First-principles data

According to HSE06, weberite-type La3NbO7 (Pnma) (+2.4% (100) biaxial strain) has a calculated E_gap of 4.5 eV. Measurements on unstrained La3NbO7 (phase not stated) find a band gap of 3.9 eV (powder).
According to r2SCAN, TaNb6 (I4/mmm) (+1.6% biaxial strain in the (001) plane) has a calculated E_gap of 0.0 eV.
According to mBEEF, Zr4HfSiN2 (P-6m2) (+2.4% biaxial strain in the (0001) plane) has a calculated E_gap of 0.0 eV.
According to PBEsol, intermetallic Mo2IrCo5 (Amm2) ([010], [100] shear strain component = +1.5%) has a calculated E_gap of 0.0 eV.
At the HSE06 level, CoPtNiSi3 (Pmm2) shows a calculated E_gap of 0.0 eV.
According to HSE03, the zirconium nickel antimonide ZrNi4Sb (F-43m) (+1.2% (001) biaxial strain) has a calculated E_gap of 0.0 eV.
According to AM05, ordered Cd0.8Hg0.2S0.2Te0.8 (R3m) has a calculated E_gap of 0.0 eV.
According to HSE06, the calcium zirconium oxide Ca4Zr3O10 (I4/mmm) has a calculated E_gap of 4.7 eV.
At the WC level, intermetallic Co3Mn2Ru2Ni (P-4m2) shows a calculated E_gap of 0.0 eV.
At the HSE06 level, SnPb5S2Se4 (C2/m) shows a calculated E_gap of 0.5 eV.
At the HSE06 level, CoNi3GeSi3 (R3) (+3% biaxial strain parallel to (0001), zero out-of-plane strain) shows a calculated E_gap of 0.0 eV.
At the HSE06 level, Cr5Al2CN2 (R-3m) (NM calculation) shows a calculated E_gap of 0.0 eV.
At the r2SCAN level, Ge3Si2C (P3m1) (+2% biaxial strain parallel to (10-10), zero out-of-plane strain) shows a calculated E_gap of 0.0 eV.
At the mTASK level, MgGa2SSe3 (P1) (+2% [001] uniaxial strain, lateral dimensions fixed) shows a calculated E_gap of 3.8 eV.
At the r2SCAN level, ZnTl3AsSe4 (P1) (-0.5% (001) biaxial strain) shows a calculated E_gap of 0.3 eV.
According to SCAN, Ge5Si4C (Imm2) has a calculated E_gap of 0.0 eV.
According to TASK, B20 PtAl (P2_13) (uniaxial strain ∥ [001]: -0.8%) has a calculated E_gap of 0.0 eV. Experiment gives unstrained PtAl (cubic chiral B20 (FeSi type), P213) a band gap of 0 eV (metallic, no gap).
According to LC-ωPBE, calcium ferrite-type CaAl2O4 (Pnma) has a calculated E_gap of 12.6 eV.
According to HSE06, ordered In0.5Ga0.5As0.25Sb0.75 (R-3m) (-2.25% [0001] uniaxial strain, lateral dimensions fixed) has a calculated E_gap of 0.0 eV.
At the SCAN level, Mg3RuPd2Ge3 (P-62m) shows a calculated E_gap of 0.0 eV.
At the PBEsol level, the cesium magnesium cadmium antimonide CsMg3CdSb3 (Pmm2) shows a calculated E_gap of 0.6 eV.
According to PBEsol, intermetallic CaPt2AlSn (P4/nmm) (+2% [110] uniaxial strain, lateral dimensions fixed) has a calculated E_gap of 0.0 eV.
At the TPSSh level, the rubidium silver sulfide RbAg3S2 (C2/m) shows a calculated E_gap of 1.0 eV.
According to HSEsol, PbFCl-type ZrOS has a calculated E_gap of 1.5 eV.